- monoclinic Sn<sub>2</sub>SH<sub>2</sub> (space group C2/m): LDA calculated maximum bandgap in the neighbourhood of the Fermi energy 0.314 eV, calculated energy of the lowest unoccupied state relative to the highest occupied state 0.314 eV
- hexagonal cadmium monosulfide: PBE0@PBE calculated maximum bandgap in the neighbourhood of the Fermi energy 2.978 eV, calculated energy of the lowest unoccupied state relative to the highest occupied state 2.978 eV [measured: band gap = 2.5 eV]
- InGaAl2O6 (space group R3): HSE06@PBE calculated maximum bandgap in the neighbourhood of the Fermi energy 4.613 eV, calculated energy of the lowest unoccupied state relative to the highest occupied state 4.613 eV
- tetragonal CuGaI<sub>4</sub> (space group I-4): HSE06 calculated maximum bandgap in the neighbourhood of the Fermi energy 2.924 eV, calculated energy of the lowest unoccupied state relative to the highest occupied state 2.924 eV
- Cu<sub>2</sub>WP<sub>2</sub>Cl<sub>2</sub>, 2D sheet: r2SCAN+rVV10 calculated maximum bandgap in the neighbourhood of the Fermi energy 0.951 eV, calculated energy of the lowest unoccupied state relative to the highest occupied state 0.951 eV
- orthorhombic Mg<sub>2</sub>ZnS<sub>3</sub> (space group Immm), neutral Zn<sub>i</sub> center, 30-atom cell: AM05 calculated maximum bandgap in the neighbourhood of the Fermi energy 1.008 eV, calculated energy of the lowest unoccupied state relative to the highest occupied state 0.000 eV
- monoclinic Ga<sub>8</sub>Te<sub>2</sub>Se<sub>5</sub>S (space group Pm), neutral S<sub>i</sub> center, 32-atom cell: HSE06@PBE calculated maximum bandgap in the neighbourhood of the Fermi energy 1.282 eV, calculated energy of the lowest unoccupied state relative to the highest occupied state 1.282 eV
- Mo2S3Se (space group Pmm2): TPSS calculated maximum bandgap in the neighbourhood of the Fermi energy 0.755 eV, calculated energy of the lowest unoccupied state relative to the highest occupied state 0.755 eV [measured: Mo2S3Se (alloy, P63/mmc): optical gap = 1.79 eV (1 layer, photoluminescence)]